Simulation summary

1. W3ZnCd2Al6 (Fmmm): r²SCAN volume 15.7 Å³/atom
2. boron monoselenide (BSe) (R-3m, rhombohedral), biaxial ε_∥ = -0.8%, (0001) plane: PET-MAD-S 1.6+D3(BJ) (machine-learned potential) volume 15.5 Å³/atom
3. cubic BaFeO3 (Pm-3m, cubic): PBEsol volume 11.8 Å³/atom [experiment: BaFeO3 (R3m): volume 13.08 Å³/atom (293 K, diffraction)]
4. calcium pyrovanadate (Ca2V2O7) (P-1, triclinic), biaxial ε_∥ = +2%, (001) plane: SevenNet-l3i5 (machine-learned potential) volume 14.1 Å³/atom
5. Ag2 Li1 S4 Sb1 (I-4, tetragonal), uniaxial [110] strain of -1%: HSE06 volume 23.5 Å³/atom
6. CaC2-type barium dioxide: r²SCAN volume 16.6 Å³/atom [experiment: volume 16.33 Å³/atom (diffraction)]
7. K1 Mg4 Sb3 (R-3m, rhombohedral): vdW-DF-C09 volume 30.0 Å³/atom
8. Co1 Ga3 Ni2 (P4/mmm, tetragonal): AM05 volume 11.7 Å³/atom
9. As3 B4 In2 N3 (P3m1, trigonal): PBEsol volume 12.1 Å³/atom
10. ordered In0.5Al0.5P0.5As0.5 (Pmm2, orthorhombic): GFN1-xTB (tight binding) volume 24.1 Å³/atom
11. P2 Pd2 Sr1 (I4/mmm, tetragonal): LDA volume 16.8 Å³/atom [experiment: volume 17.48 Å³/atom (diffraction)]
12. Nb11 Os1 (Immm, orthorhombic): PBEsol volume 17.1 Å³/atom